DFT results

BaLaFeSnO6 (space group Pc) | vdW-DF-cx (remark: not the ground state; doubtful: it includes the strain energy of another functional's geometry) | E$_{form}$: -2.6 eV per atom
Co$_3$Ni (space group P6$_3$/mmc), -1.6% uniaxial deformation along [1-100] | DFT (r2SCAN) | DOS within ~0.2 eV of E$_F$: 0.550 states/eV per atom | degree of spin polarisation around E$_F$: -55.45 % | maximum site-projected spin moment: 1.844 μ_B
RuSe4 (space group C2/m) | DFT (PBEsol) | DOS within ~0.2 eV of E$_F$: 0.301 states/eV per atom
Ho5Fe2C7 (space group Cmmm) | DFT (PBE) | E$_{form}$: -0.3 eV per atom
CaAg$_2$SnSe$_4$ (space group I-42m) | DFT (r2SCAN) | volume: 29 Å³/atom
In$_2$C$_3$N$_6$ (space group C2/m) | DFT (PBEsol) | electron band mass: 0.59 m0
Sc$_2$Au$_2$Zn$_3$ (space group C2/m), (100) plane strained biaxially by +2.4% | GAM | DOS within ~0.2 eV of E$_F$: 0.510 states/eV per atom
La$_4$Ir$_3$Ge (space group Pmm2) | MS-PBEl | DOS within ~0.2 eV of E$_F$: 0.607 states/eV per atom
HfTiGe$_2$O$_8$ (space group Imm2), (001) plane strained biaxially by +0.75% | DFT (r2SCAN) | volume: 11 Å³/atom
Ta$_6$Al$_7$ (space group R-3m), -3% uniaxial deformation along [11-20] | PET-OMat-S (machine-learned potential) | E$_{strain}$: 11.81 meV/atom | applied uniaxial stress (σ > 0 for tension): -7.975 GPa
Ti6O (space group P-31m), -1.2% biaxial strain in the (11-20) plane | DFT (PBEsol) | volume: 15 Å³/atom; vs measured: unstrained Ti6O (P-31m): volume 15.43 Å³/atom (diffraction)
CuIrCoSn (space group F-43m) | SevenNet-0 (machine-learned potential) | E$_{form}$: 0.0 eV per atom